DFT results

monoclinic AsAu2Ba4P (P2/m) by PBEsol+D3 => calculated smallest direct gap 0.657 eV
hexagonal AlKSi (P63/mmc) by PBEsol => calculated smallest direct gap 0.831 eV
beta-gallium monosulfide (P63/mmc), +2% [11-20] uniaxial strain by HSE06+D3 => calculated smallest direct gap 2.596 eV, energy relative to the unstrained cell 2.866 meV/atom, uniaxial stress, positive in tension 2.049 GPa; vs experiment: unstrained GaS (P63/mmc): smallest direct gap 3.05 eV
orthorhombic AlHg2KS4 (I222), external pressure of 1.5 GPa by HSE06 => calculated smallest direct gap 2.850 eV
tetragonal AgAlSe4Si (I-4) by DD-RSH-CAM => calculated smallest direct gap 3.653 eV
monoclinic AgBr8CuGa2 (C2), external pressure of 6 GPa by BLYP => calculated smallest direct gap 1.925 eV
monoclinic elemental chlorine (Cl) (P21/c), external pressure of 1.5 GPa by QSGW => calculated smallest direct gap 5.804 eV
monoclinic Cd3Se3TeZn (Cm), +0.75% [100] uniaxial strain by PBEsol => calculated smallest direct gap 0.370 eV
rhombohedral Br6GeNa2Sr (R3), using the Na2SrSnBr6 cell parameters by TPSSh => calculated smallest direct gap 4.413 eV
Ba3PtO4 (I4/mmm), -0.5% biaxial strain in the (001) plane by BEEF-vdW => calculated smallest direct gap 2.017 eV
Mg3N2 (R-3c), +0.5% uniaxial strain along [0001] by HSE06 => calculated smallest direct gap 2.309 eV; vs experiment: unstrained Mg3N2 (Ia-3): band gap 2.8 eV
hexagonal BrLi10N3 (P-6m2), under biaxial strain of +2% in the (0001) plane by DSH => calculated smallest direct gap 3.499 eV
monoclinic diindium trisulfide (In2S3) (C2/m) by WC => calculated smallest direct gap 1.026 eV; vs experiment: In2S3 (β, I41/amd): smallest direct gap 2.03 eV (300 K, optical)
ZrTiSnS6 (P3m1), -2% uniaxial strain along [11-20] by HSE06+D3(BJ) => calculated smallest direct gap 1.192 eV, energy relative to the unstrained cell 3.872 meV/atom, uniaxial stress, positive in tension -3.080 GPa
orthorhombic strontium dioxide (SrO2) (Immm), using the CaO2 cell parameters by r2SCAN => calculated smallest direct gap 2.780 eV
trigonal NaRhS2 (P-3m1), uniaxial ε_[11-20] = +2%, ε⊥ = 0 by HSE06 => calculated smallest direct gap 2.236 eV